Computed values

We ran r²SCAN on a (21-31) slab of rhombohedral lanthanum tungsten oxide (La6WO12) (space group R-3) and found that its surface energy is 0.71 J/m². When MgTe (space group Fm-3m) is calculated with r²SCAN, the volume is 26.3 Å³ per atom. When MgTe (P63mc) is measured, the volume is 33.00 Å³/atom (diffraction). When Eu2CdZn (space group P4/mmm) is calculated with r2SCAN+rVV10, the shear modulus is 25 GPa and the Young's modulus is 61 GPa. When monoclinic lead yttrium telluride (PbY2Te4) (space group C2/m) is calculated with HSE06, the calculated least direct gap is 2.00 eV and the calculated band gap with spin-orbit coupling is 1.70 eV. When orthorhombic PtSiSb (space group Pbca) is calculated with G0W0 with spin-orbit coupling, the calculated band gap is 0.36 eV. We ran HSE06 on monoclinic ZnGeAsP (space group Cc) and found that its formation energy is -0.25 eV per atom. We ran r²SCAN on triclinic bismuth niobium tungsten oxide (Bi3Nb12WO36) (space group P1) and found that its largest atomic moment is 1.19 μB. When the (20-1) surface of PSe (space group P21/c) is calculated with r2SCAN+rVV10, the surface energy is 0.15 J/m². When hexagonal Zr5Al3 intermetallic (space group P6_3/mcm) is calculated with r2SCAN+rVV10, the net magnetic moment is 0.00 μB per atom. We ran HSE06 on La17Sn6ReO36 (space group P1) and found that its calculated band gap is 1.88 eV. We ran r2SCAN+U (on a learned potential's structures, which DFT didn't relax again where its forces were small, with any size correction from that potential's own relaxations) on trigonal MgAs2O6 (space group P-31m) and found that its migration barrier for interstitial Cu along the easiest path is 0.11 eV. We ran HSE06 on cubic MoCaSrBaO6 (space group F-43m) and found that its calculated least direct gap is 3.51 eV. We ran r²SCAN on trigonal scandium indium gallium oxide (Sc15In32GaO72) (space group P3) and found that its volume is 12.4 Å³ per atom. We ran r²SCAN on HfAsTe (space group Immm) and found that its density is 9.37 g/cm³, its energy above competing phases is 22 meV/atom, its cohesive energy is 4.73 eV/atom and its states at Fermi level is 0.12 per eV per atom. When tetragonal Ti2Al intermetallic (space group I4/mcm) is calculated with r²SCAN, the largest atomic moment is 0.69 μB, the magnetisation is 0.00 T, the size of the spin polarisation at Fermi level is 0.00 % and the lead of parallel spins over the best other order is -18 meV per magnetic atom. We ran HSE06 on rock-salt ScN (space group Fm-3m) and found that its net magnetic moment is 0.00 μB per atom.